First-principles data

[r2SCAN+U+rVV10] Cu2V2O7 in C2: average volume per atom = 13.1 A^3/atom; vs experiment: Cu2V2O7 (Fdd2): volume = 12.67 Å³/atom (diffraction)
[r2SCAN+rVV10] LiAg2SbS4 in Pmn21: density = 4.27 g/cm3, energy relative to competing phases = 26 meV per atom, E_coh = 3.30 eV per atom
[r2SCAN] tantalum zinc phosphide (TaZn2P3) in Cmc21: compression modulus = 76 GPa
[r2SCAN] magnesium thorium nitride (MgTh2N3) in Immm: magnetic moment = 0.00 μB per atom